Simulation summary

compound & space group & system & expt. & method & result \\
\hline
FeGe(OH)6 & P1, No. 1 & - & - & revTPSS & ΔE_f -1.03 eV atom⁻¹ \\
rhodium silicide (Rh2Si) & Pnma, No. 62 & - & - & PBE+D3 & m_spin(Rh) 0.00 Bohr magnetons \\
RbTiO(PO4) & Pna2_1, No. 33 & - & - & revPBE+D3 & ΔE_f -2.54 eV atom⁻¹ \\
9R-BaRuO3 & R-3m & - & a = 5.737, c = 21.593 Å (9-layer polytype, single crystal, 90 K, single-crystal X-ray diffraction) & rVV10 & cell length a 5.798 Å; c 21.960 Å \\
fluorite CdF2 & Fm-3m & - & volume 13.03 Å³/atom (diffraction) & AM05 & volume per atom 13.2 A^3/atom \\
orthorhombic LiBH4 & - & - & - & vdW-DF-cx & volume per atom 8.6 A^3/atom \\
Fe2BP3O12 & P6_3/m, No. 176 & - & - & r2SCAN+rVV10 & m_spin(Fe) 3.92 Bohr magnetons \\
ThSi2 & P6/mmm & - & - & r2SCAN+rVV10 & cohesive energy (E_c) 5.98 eV atom⁻¹ \\
Ag2GeS3 & Cmc2_1, No. 36 & - & formation enthalpy -198 kJ/mol (298 K, EMF) & optB86b-vdW & ΔE_f -0.22 eV atom⁻¹ \\
Ba2V2Te2O11 & P2_1/m, No. 11 & - & volume 16.18 Å³/atom (293 K, diffraction) & r2SCAN meta-GGA & volume per atom 16.3 A^3/atom \\
wurtzite ZnO & P63mc & - & shear modulus 44.2 GPa (zincite, polycrystal, 298 K, 99% dense, ultrasonic interferometry), Young's modulus 125 GPa (polycrystal, 298 K), Poisson's ratio 0.35 (wurtzite, single crystal, average computed from measured stiffnesses), C11 209.7 GPa (single crystal, 300 K), C13 105 GPa (wurtzite), C33 209.5 GPa (hexagonal) & r2SCAN meta-GGA & shear modulus (isotropic average) 43.0 GPa; effective isotropic Young modulus Y 118 GPa; Poisson's ratio of a randomly oriented polycrystal 0.369; C11 211 GPa; C13 112 GPa; C33 221 GPa \\
zabuyelite (Li2CO3) & C2/c, No. 15 & - & static permittivity 4.9 (monoclinic, at 166 kHz) & PBE+D3 & static k value 5.5 \\
molybdenum nitride (Mo2N) & I4_1/amd, No. 141 & - & a = 4.2, c = 8.01 Å (tetragonal) & vdW-DF2 & cell length a 4.358 Å; c 8.168 Å \\
Bi2Fe4O9 & Pbam & - & - & revPBE & ΔE_f -1.15 eV atom⁻¹ \\
orthorhombic YFeO3 & - & - & a = 5.591, b = 7.604, c = 5.282 Å (powder XRD, on the paper's own axes) & r2SCAN+rVV10 & cell length a 5.591 Å; b-axis lattice constant 7.574 Å; c 5.253 Å \\
monazite-(Nd) (NdPO4) & - & - & b = 6.95 Å (diffraction, on the paper's own axes) & GGA-PBEsol & cell length a 6.378 Å; b-axis lattice constant 6.963 Å; c 8.110 Å; β 126.02 ° \\
AgBiP2Se6 & R-3, No. 148 & - & volume 25.30 Å³/atom (293 K, diffraction) & rev-vdW-DF2 & volume per atom 25.6 A^3/atom \\
Cs2Ag2TiS4 & P42/mcm & - & band gap 2.44 eV (optical absorption) & r2SCAN-L & computed electronic band gap 1.72 eV \\
indium sulfide (In6S7) & P2_1/m, No. 11 & with r2SCAN cell and atomic positions & band gap 0.64 eV (single crystal, electrical conductivity and Hall coefficient against temperature) & G0W0 from r2SCAN & computed smallest direct gap 1.07 eV \\
barium manganese oxide (BaMnO3) & P6_3mc, No. 186 & - & a = 5.672 Å (α, BaNiO3 type, X-ray diffraction) & vdW-DF2 & cell length a 5.854 Å; c 4.910 Å \\
GdScO3 & Pnma & - & a = 5.745, b = 7.931, c = 5.481 Å (orthorhombic perovskite, Pnma setting, powder X-ray diffraction, on the paper's own axes) & AM05 & cell length a 5.719 Å; b-axis lattice constant 7.919 Å; c 5.452 Å \\
L12 FePt3 & - & - & ordered moment 3.3 μB (for Fe) & PBE+D3 & m_spin(Fe) 3.26 Bohr magnetons; m_spin(Pt) 0.00 Bohr magnetons \\
cubic EuF2 & - & - & zone-centre TO phonon 203 cm⁻¹ (fluorite, 80 K) & PBE0 & frequency of the q = 0 transverse optical mode 179 cm^-1 \\
hexagonal LaBr3 & - & - & volume 30.98 Å³/atom (diffraction) & DFT-LDA & volume per atom 29.1 A^3/atom \\